Calculated properties

| formula | symmetry | theory | result | measured |
|---|---|---|---|---|
| CoPa2O6 | I41/acd, no. 142 | r2SCAN+U | calculated band gap 2.4 eV | - |
| CoCuAl2 | Fm-3m | r2SCAN | net magnetic moment 0.0 μB/atom | - |
| ReNClF4 | P-1, no. 2 | r2SCAN+rVV10 | volume 16 Å³/atom | - |
| Li6ZnSn | Fm-3m | a learned potential, on a structure that the potential relaxed and DFT didn't | volume by a learned potential, on a structure that it relaxed and DFT didn't 17.63 Å³ per atom; formation energy by a learned potential, on a structure that it relaxed and DFT didn't -0.191 eV per atom; energy above rivals by a learned potential, on a structure that it relaxed and DFT didn't 110 meV per atom | - |
| Cd3SnAs2Te2 | Pmc21, no. 26 | PBEsol | net magnetic moment 0.0 μB/atom | - |
| Cu2SnBr6 | C2/m, no. 12 | HSE06 | calculated least direct gap 1.22 eV | - |
| Cs2ZnSnS4 | C2, no. 5 | r2SCAN+rVV10 | formation energy -1.1 eV/atom | - |
| brucite (magnesium hydroxide) | - | HSE06+D3 | volume 8 Å³/atom | volume 8.15 Å³/atom (diffraction) |
| BeFeF5 | Cmc21, no. 36 | HSE06 | band gap by HSE06 5.66 eV | - |
| LiLu2Sb3 | P63/mmc, no. 194 | r2SCAN+rVV10 | density 7.52 g/cm³; energy above competing phases 87 meV/atom; cohesive energy 4.09 eV/atom; states at Fermi level 0.15 per eV per atom | - |
| hexagonal lanthanum oxysulfide | - | PBE | formation energy -3.2 eV/atom | formation enthalpy -1724 kJ/mol (powder, average of compiled experimental values) |
| RbPtIn3Pb | Pmm2, no. 25 | HSE06 | calculated band gap 0.0 eV | - |